DFT results

Task: estimate the GGA-PBE result for AlLi (P-6m2).
Answer: electronic density of states near the Fermi level (within about 0.2 eV) 0.273 states/eV per atom and ⟨v_F⟩ 9.582 10⁵ m/s

Q: What does GGA-PBE give for SrTiO3 (P4mm) (constrained to the BaTiO3 lattice) (remark: without LO-TO splitting)?
A: The highest phonon wavenumber at q = 0 (without LO–TO splitting) is 616 cm⁻¹.
Measurements on unstrained SrTiO3 (cubic perovskite, Pm-3m) find a highest zone-centre phonon of 544 cm⁻¹ (single crystal, 300 K, infrared ellipsometry).

Task: estimate the GGA-PBE result for W3GeSi5 (Cm).
Answer: average volume per atom 14.0 A^3/atom

Task: estimate the PET-OMat-S (machine-learned potential) result for NbWAs2P2 (Cm) (uniaxial strain ∥ [001]: -1.5%).
Answer: average volume per atom 16.7 A^3/atom

Q: What does rev-vdW-DF2 give for InSn (Cmme) (at 0.5 GPa)?
A: The average volume per atom is 28.3 A^3/atom.

Q: What does PET-OMat-S (machine-learned potential) give for CdZnW2O8 (P2) (+1.5% biaxial strain in the (100) plane)?
A: The strain energy E_s is 3.345 meV per atom and the average in-plane normal stress (+ tensile, − compressive) is 2.841 GPa.

Task: estimate the SevenNet-l3i5 (machine-learned potential) result for Sr2HfRuO6 (P4/mmm) (-3% biaxial strain in the (110) plane).
Answer: average volume per atom 12.8 A^3/atom

Task: estimate the GGA-PBE result for α-GaPO4 (P3_121) (biaxially strained by -2.4% in the (0001) plane).
Answer: m_e* 0.51 mₑ